Calculated properties

formula  space group  case  measured  method  V$_{PBEsol}$ [A^3/atom]  PBEsol formation energy [eV atom⁻¹]
zirconium copper antimonide Zr$_2$CuSb$_3$  P$\bar{4}$m2, No. 115  compare: mixture  volume 22.51 Å³/atom (diffraction)  DFT (PBEsol)  21.39  -0.517
BaGe(BO$_3$)$_2$  R$\bar{3}$, No. 148  compare: mixture  -  DFT (PBEsol)  11.68  -2.443
CaGa3  Pm-3m  compare: mixture  -  DFT (PBEsol)  19.20  -0.335
intermetallic Li$_6$Ba$_2$Au  P4mm, No. 99  compare: mixture  -  DFT (PBEsol)  27.73  -0.132
rocksalt hafnium(III) nitride  Fm$\bar{3}$m, No. 225  compare: structure  volume 11.53 Å³/atom (diffraction), formation enthalpy -88.2 kcal/mol (B1, 298 K)  DFT (PBEsol)  11.40  -1.875
Ti3O4  I4/mmm  compare: mixture  -  DFT (PBEsol)  9.72  -2.909
K2Nb2Si3O12  P213  compare: mixture  -  DFT (PBEsol)  13.86  -2.731
intermetallic YPd$_2$In  Fm$\bar{3}$m, No. 225  compare: structure  -  DFT (PBEsol)  18.73  -0.836
magnesium platinum germanide MgPtGe  F$\bar{4}$3m, No. 216  compare: structure  -  DFT (PBEsol)  18.26  -0.566
thorium nickel silicide ThNi$_2$Si$_2$  I4/mmm, No. 139  compare: structure  volume 15.87 Å³/atom (diffraction)  DFT (PBEsol)  15.48  -0.907